Calculated properties

Cd₅S₂SeTe₂ (No. 160); PET-OMat-S (machine-learned potential); incompressibility 42 GPa
NbMoRhAl (No. 99); DFT-r2SCAN; computed E_gap 0.00 eV
Ba₄LiZn₃Ge₄ (No. 121); DFT (LDA); electronic DOS in a window of about ±0.4 eV centered on the Fermi energy 0.366 states/eV per atom
Ca2BN2Cl (R-3m); PET-OMAD-S (machine-learned potential); GH 18.90 GPa; Hill-averaged Young's modulus 51.26 GPa; C11 103.6 GPa; C12 41.43 GPa; C13 35.10 GPa; C33 102.9 GPa
Mg₃ZnS₂Te₂ (No. 5); DFT-PBEsol; directional harmonic mean hole mass ⟨1/mh*⟩⁻¹ 0.551 m0; GH 16.70 GPa; Hill-averaged Young's modulus 45.01 GPa; frequency of the highest optical mode at Γ in the computed cell 334.4 1/cm; excess enthalpy over a mechanical mixture of I-42d Mg₂STe and I-42d Zn₂STe 8.658 meV/atom; νH 0.348
NiAs-type ScTe; DFT (LDA); mean atomic volume 23.7 Å^3/atom
Ca₄NBiTe (No. 63); PET-OMAD-S (machine-learned potential) (remark: without LO-TO splitting); highest optical phonon frequency at Γ 446 1/cm
InAsO₄ (No. 65); vdW-DF-cx (remark: doubtful: it includes the strain energy of another functional's geometry); E_f -1.23 eV/atom; vs experimental value: InAsO4 (phase not stated): formation enthalpy = -233.8 kcal/mol (298 K)
BiNO₂F₆ (No. 65), 6 GPa; HSE06+D3; computed min. direct gap 5.272 eV
Mg2Zn3Se4Te (Imm2), at 8 GPa; DFT-HSE06; computed min. direct gap 2.728 eV
Rb₂PdHg₂Cl₈ (No. 12); DFT-PBEsol; mean atomic volume 27.6 Å^3/atom; vs experimental value: volume = 27.85 Å³/atom (diffraction)
CuBC₄N₄ (No. 215), under uniaxial strain of -1.5% in the [001] direction; optB88-vdW; computed E_gap 3.31 eV